Computed values

Calculations on CdZnSeTe [P3m1] (-3% axial strain in the [1-100] direction) with r²SCAN+rVV10 yield a calculated band gap of 0.99 eV.
Calculations on TiSi2TaC4 [P3m1] (biaxial ε_∥ = -1.6%, (11-20) plane) with BLYP yield a density of states within about 0.2 eV of the Fermi level of 0.283 states/eV per atom.
With GLLB-SC, we obtain for BiSbSe2Te [R3m] a hole mass (harmonic mean over directions) of 0.151 m_e.
With PBE, we obtain for TiRu2IrO8 [Pmmm] a formation energy of -1.45 eV per atom.
Calculations on Si2GeO6 [C222] ((001) biaxial strain, ε_∥ = -2.4%, ε_⊥ = 0) with PBE0@PBE yield a calculated smallest direct gap of 7.530 eV.
With r²SCAN+rVV10, we obtain for IrNi3Si4 [Pm] a formation energy of -0.55 eV per atom.
Calculations on SrCoMn3O8 [R-3m] with PBE+U yield a magnetic moment of 0.92 μB per atom.
With PBEsol, we obtain for zinc-blende SiGe (biaxial ε_∥ = -0.75%, (001) plane) a calculated smallest direct gap of 1.637 eV.
With LAK, we obtain for Pt [Fm-3m] a volume of 16.1 Å³ per atom. In experiments on it, the volume is 15.08 Å³/atom (diffraction).
Calculations on B2 LuAu [Pm-3m] with LAK yield a calculated band gap of 0.00 eV. In the lab, it shows a band gap of 0 eV (CsCl type, a metal, no gap).
With PET-OMat-S (machine-learned potential), we obtain for Al4PAs3 [Amm2] (remark: without LO-TO splitting) a highest zone-center phonon of 390 cm⁻¹.
Calculations on SmO [Fm-3m] (at 12 GPa) with PBE (remark: without LO-TO splitting) yield a highest zone-center phonon of 339 cm⁻¹.
With PBEsol, we obtain for TaVMoO8 [P1] (P1 configuration, 80% heteroatomic pairs) a volume of 13.3 Å³ per atom.
Calculations on AlTaN2O [C2/m] ((001) biaxial strain, ε_∥ = +2.4%, ε_⊥ = 0) with PBEsol yield an electron effective mass of 0.48 electron masses.
Calculations on double perovskite Ba2CoWO6 with PBE+U yield a volume of 13.8 Å³ per atom. In experiments on it, the volume is 13.30 Å³/atom (diffraction).
Calculations on AgAu4In [P-6m2] with BLYP yield a density of states within about 0.2 eV of the Fermi level of 0.324 states/eV per atom.
With MACE-MPA-0 (machine-learned potential), we obtain for Mg2CdZnO4 [Amm2] a volume of 14.0 Å³ per atom.
With PBEsol, we obtain for BeHg3Zn2Se6 [Cm] (in the BeHg3Zn2S6 lattice) (remark: doubtful: a control may not isolate what it is meant to, or may not be quite as described) a hole mass (harmonic mean over directions) of 0.136 m_e.
With LDA, we obtain for Zr2GeSiO8 [P-4m2] (remark: doubtful) a hole mass (harmonic mean over directions) of 2.857 m_e.
With WC, we obtain for MnTe [P63/mmc] (biaxial ε_∥ = +1%, (0001) plane) a mean Fermi velocity of 3.235 10⁵ m/s and a largest spin moment on one atom of 3.781 μB. Experiment gives MnTe (P63/mmc) an ordered moment of 4.62 μB (for Mn, at 2 K, by neutron diffraction, on a single crystal).
Calculations on MnRu2Al [I4/mmm] with PBEsol yield a magnetic moment of 0.00 μB per atom.
With PBE, we obtain for wurtzite BP (+1.5% axial strain in the [11-20] direction) an energy relative to the unstrained cell of 3.085 meV/atom and a uniaxial stress, positive in tension of 5.671 GPa.
With PBE, we obtain for Cs2RbTaS8 [I-42m] (remark: doubtful: it includes the strain energy of another functional's geometry) a formation energy of -0.79 eV per atom.
With PBE0, we obtain for HfSiO4 [F-43m] a calculated band gap of 7.23 eV. In experiments on HfSiO4 (amorphous), the band gap is 6.0 eV.
With LDA, we obtain for PtPdSi2 [Pmn21] a density of states within about 0.2 eV of the Fermi level of 0.227 states/eV per atom.
With PBEsol, we obtain for SnWO5 [Pm] (-3.6% [001] uniaxial strain, lateral dimensions fixed) a calculated smallest direct gap of 0.725 eV.
Calculations on GeSi4C5 [P3m1] (in the SnSi4C5 lattice) with HSE06@PBE yield a calculated band gap of 2.66 eV.
With PBEsol, we obtain for TiNbAlC [P-6m2] (P-6m2 configuration, 0% heteroatomic pairs) a formation energy of -0.68 eV per atom.
Calculations on BaInAs [P3m1] with SevenNet-0+D3(BJ) (machine-learned potential) yield a volume of 31.9 Å³ per atom.
Calculations on MgZnO2 [P3m1] (-1.5% axial strain in the [11-20] direction) with PBEsol yield a lowest optical phonon at the zone centre (negative if imaginary) of 127.7 cm⁻¹, a mean electronic relative permittivity of 3.796 and a long-wavelength refractive index (mean over directions) of 1.948.
With r²SCAN+rVV10, we obtain for GaBNAs [P3m1] (in the GaBNP lattice) a mean distance to the nearest neighbour of 2.030 Å and a mean distance from the As site to its 9 nearest neighbours of 2.687 Å.
With PBE, we obtain for a sheet of HfZrS4 (+0.75% biaxial strain in its plane) an ionization energy of 6.41 eV.